DFT results

With r²SCAN, we obtain for CsLaPdO3 [C2/m, no. 12] a r2SCAN gap without the coupling of 0.64 eV.
Calculations on La2Mo3O12 [C2/c] with r²SCAN yield a volume of 15.2 Å³ per atom. When it is measured, the volume is 15.21 Å³/atom (diffraction).
With r2SCAN+rVV10 shifted to the HSE06 gap, we obtain for Rb2PmPuTe4 [P2/m, no. 10] a refractive index at long wavelengths of 2.40, an electronic permittivity of 5.75, a refractive index at 589 nm of 2.67, a birefringence at long wavelengths of 0.196, a birefringence at 589 nm of 0.375 and an onset of direct absorption at 1 per μm of 2.10 eV.
With r²SCAN, we obtain for YMgSi2 [I4_1/amd, no. 141] a mean Bader basin volume (Y) of 16.7 Å³, a mean Bader basin volume (Mg) of 7.5 Å³ and a mean Bader basin volume (Si) of 27.4 Å³.
Calculations on Cu4Zn [C2/m, no. 12] with r²SCAN yield a field gradient Vzz (Zn) of 1.33 ×10²¹ V/m², a field gradient's asymmetry (Zn) of 0.10, a quadrupole coupling size (Zn) of 3.92 MHz and a highest NQR line (Zn) of 1.17 MHz.
Calculations on C13H15NO3 [P-1] with r2SCAN+rVV10 yield a bulk modulus of 13 GPa.
Calculations on EuSb2O4Cl [P4/mmm, no. 123] with r²SCAN yield a field gradient Vzz (Sb) of -17.5 ×10²¹ V/m², a field gradient's asymmetry (Sb) of 0.00, a quadrupole coupling size (Sb) of 229 MHz, a highest NQR line (Sb) of 68.8 MHz, a field gradient Vzz (O) of 7.77 ×10²¹ V/m² and a field gradient's asymmetry (O) of 0.84.
Calculations on SrMg2Ga6 [Immm] with r²SCAN yield a states at the Fermi level of 0.27 per eV per atom.
Calculations on CsRbAgSb [Ama2, no. 40] with r2SCAN+rVV10 yield a theoretical band gap of 1.49 eV.
Calculations on Fe8Sn2B3 [Pmmn, no. 59] with r²SCAN yield a states at the Fermi level per eV per atom of its element (Fe 3d) of 0.64, a states at the Fermi level per eV per atom of its element (Sn 5s) of 0.037, a states at the Fermi level per eV per atom of its element (Sn 5p) of 0.20 and a states at the Fermi level per eV per atom of its element (B 2p) of 0.13.
With r²SCAN, we obtain for V3AsO9 [Cc, no. 9] a distance to the next valence band of 0.08 eV.
Calculations on C12H16N2O5 [P-1] with r2SCAN+rVV10 shifted to the HSE06 gap yield an onset of direct absorption at 1 per μm of 4.82 eV, a theoretical onset above band gap of 0.38 eV, an onset of direct absorption at 10 per μm of 5.30 eV, a direct absorption at 589 nm of 0.00 per μm and an efficiency of an ideal solar cell 0.5 μm thick by direct absorption of 0.0 %.
Calculations on La2MoMnSi2C [Cm, no. 8] with r²SCAN yield a states at the Fermi level of 0.52 per eV per atom.
With r2SCAN+rVV10, we obtain for USn4Se7 [Cm] an electrons per atom (filled shells, Se 4p) of 4.4 and a band centre from the Fermi level (filled shells, Se 4p) of -2.98 eV.
With r²SCAN, we obtain for LiNd2Si2 [P4/mbm, no. 127] a volume of 23.9 Å³ per atom.
With r²SCAN, we obtain for the 121Sb Mössbauer spectrum of BaCaBiSbO6 [P222, no. 16] an isomer shift against InSb (Sb) of 7.64 mm/s, a quadrupole coupling (Sb) of 0.56 mm/s, a field gradient Vzz (Sb) of -1.28 ×10²¹ V/m² and a field gradient's asymmetry (Sb) of 0.91.
Calculations on LiTiMoO4 [Cmcm, no. 63] with r2SCAN+U yield a volume of 11.6 Å³ per atom.
Calculations on cubic perovskite AgMgF3 with r²SCAN yield a gap slope with pressure of 2.6 meV/GPa, a theoretical gap slope with log volume of -0.24 eV, a theoretical least direct gap slope with log volume of -1.32 eV and a hydrostatic bulk modulus of 92.9 GPa.
With r²SCAN, we obtain for MgPt2Zn2Ga2 [R-3m, no. 166] a theoretical band gap with spin-orbit coupling of 0.00 eV.
With r2SCAN+rVV10, we obtain for Cs2CdSnSe4 [I-42m] an electron effective mass of 0.41 electron masses.
With r²SCAN, we obtain for La(OH)Se [P2_1/m, no. 11] a field gradient Vzz (Se) of 1.37 ×10²¹ V/m² and a field gradient's asymmetry (Se) of 0.81.
With r2SCAN shifted to the HSE06 gap, we obtain for ZnGaF5 [Immm] a refractive index at long wavelengths of 1.45, an electronic permittivity of 2.10, a refractive index at 589 nm of 1.46, a birefringence at long wavelengths of 0.014, a birefringence at 589 nm of 0.015 and a Abbe number of 91.
With r²SCAN, we obtain for La4Ni2GaGe4 [C2/m, no. 12] a field gradient Vzz (Ni) of 1.50 ×10²¹ V/m², a field gradient's asymmetry (Ni) of 0.97, a quadrupole coupling size (Ni) of 5.88 MHz, a highest NQR line (Ni) of 3.37 MHz, a field gradient Vzz (Ga) of -7.81 ×10²¹ V/m² and a field gradient's asymmetry (Ga) of 0.35.
Calculations on YIr2GaSi [P4/nmm, no. 129] with r²SCAN yield a wavelength (dip in reflectance) of 550 nm and a reflectance (dip in reflectance) of 44 %.
With r²SCAN, we obtain for Sc2BiO [P4/nmm, no. 129] a unscreened plasma energy of free electrons of 3.26 eV, a least unscreened plasma energy over polarisations of 0.93 eV, a lowest plasmon of 13.74 eV, a sunlight absorbed by an opaque piece of 56 %, a daylight through a 10 nm film of 38 % and a width of hyperbolic range of 0.25 eV.
Calculations on SrCuGe [P-6m2] with r²SCAN yield an electrons per atom (filled shells, Cu 3d) of 9.7, a band centre from the Fermi level (filled shells, Cu 3d) of -2.95 eV, an electrons per atom (filled shells, Ge 4s) of 1.7, a band centre from the Fermi level (filled shells, Ge 4s) of -8.11 eV, an electrons per atom (filled shells, Ge 4p) of 3.8 and a band centre from the Fermi level (filled shells, Ge 4p) of -1.80 eV.
With r2SCAN shifted to the HSE06 gap, we obtain for CuIn2S3Cl [R-3m, no. 166] a refractive index at long wavelengths of 2.52, an electronic permittivity of 6.34, a refractive index at 589 nm of 2.72, a birefringence at long wavelengths of 0.178, a birefringence at 589 nm of 0.183 and an onset of direct absorption at 1 per μm of 1.55 eV.
With r²SCAN, we obtain for Ru2GaAl [P4/mmm, no. 123] a permittivity at 633 nm (ε1) of -2.4 and a permittivity at 633 nm (ε2) of 3.5.
With r²SCAN, we obtain for Ca2BiO2(AsO4) [Cmc21] an electron effective mass of 0.91 electron masses.
With r²SCAN, we obtain for NaSi2N3 [Cmc21] an electron effective mass of 0.41 electron masses.
With r²SCAN, we obtain for La2PdAu3Ge4 [P4mm, no. 99] a reflectance (450 nm) of 51 %, a reflectance (550 nm) of 53 %, a reflectance (633 nm) of 50 % and a reflectance (650 nm) of 50 %.
With r2SCAN+U, we obtain for MnSbF4 [I4_1/amd, no. 141] a magnetic moment of 0.00 μB per atom.